First-principles data

Crystal & Space group & System & Method & Remark & Result \\
\hline
Co$_3$CuAl$_4$ & Im$\bar{3}$m & - & r2SCAN meta-GGA & - & area-weighted mean surface energy from the Wulff construction 1.96 J/m^2; flatness of the Wulff polyhedron 1; elongation of the Wulff shape 1; nanoparticle formation energy (size 5 nm) -0.256 eV per atom \\
RhZnAl$_2$ & P6$_3$mc & - & r2SCAN meta-GGA & - & formation energy from the elements -0.64 eV per atom \\
Ti$_2$FeCo$_3$Sn$_2$ & Pn$\bar{3}$m & neutral Fe vacancy defect (Vac$_{\mathrm{Fe}}$), Fe-rich & r2SCAN meta-GGA & - & defect formation energy -0.14 eV \\
Er$_4$Mg$_3$Si$_2$ & P2/m & - & r2SCAN meta-GGA & 4f levels left out & calculated bandgap 0.00 eV \\
Ta$_3$W$_{12}$MoN$_{24}$ & P6$_3$/mcm & - & r2SCAN meta-GGA & - & atomic volume 11.2 Å³ per atom \\
Li$_3$SbSe$_4$(230) & Pmn2$_1$ & - & r2SCAN+rVV10 & - & surface energy γ 0.32 J/m^2 \\
Na13Ta3W2Se20 & Cc & - & r2SCAN+rVV10 & - & formation energy from the elements -1.00 eV per atom \\
Pt$_3$CuAg$_5$ & Cmcm & - & r2SCAN+rVV10 & - & shear modulus 42 GPa; E 116 GPa \\
MgCu2-type BaPd$_2$(111) & - & - & r2SCAN meta-GGA & - & workfunction 2.17 eV \\
Sc5PdGe2 & Cmcm & - & r2SCAN meta-GGA & - & shear modulus 53 GPa; E 133 GPa \\
Sr$_6$Mn$_2$TiGe$_3$O$_{18}$ & P$\bar{3}$m1 & - & r2SCAN meta-GGA & - & incompressibility 192 GPa \\
WReOs2 & Cmcm & - & r2SCAN meta-GGA & - & magnetization M 0.00 μ_B/atom \\
ThNbC$_2$ & Pnma & - & DFT (PBEsol) & - & magnetization M 0.00 μ_B/atom \\
KNa$_2$Ge$_3$S$_6$ & P$\bar{1}$ & - & HSEsol & - & formation energy from the elements -0.81 eV per atom \\
AgZnBeAlTe4 & Pc & - & r2SCAN+rVV10 & - & formation energy from the elements -0.43 eV per atom \\
LaYB$_2$O$_6$ & P$\bar{1}$ & site: La1 & a calculation of Ce³⁺'s light (PBEsol ΔSCF and a learned potential's force constants) & - & Ce³⁺ emission bandwidth at 300 K (each of the two bands) 170 meV \\